Simulation summary

A15 Nb3Os in Pm-3n | revPBE | volume per atom: 17.3 Å³/atom [experiment: volume = 16.79 Å³/atom (diffraction)]
trigonal MgZnO2 in P3m1, +4.5% uniaxial strain along [0001], other dimensions held | r2SCAN (remark: doubtful) | harmonic mean of the directional hole effective masses: 0.862 m_e
cubic Sn4SbAs3 in Pm-3m | SCAN (remark: doubtful: it includes the strain energy of another functional's geometry) | SnAs–SnSb mixing energy (Fm-3m endmembers as reference): 33.90 meV atom⁻¹
ε-HfH2 in I4/mmm | r2SCAN | resistivity–mean free path product in the basal plane: 19.46 10⁻¹⁶ Ω m² | ρ0λ along c: 18.21 10⁻¹⁶ Ω m²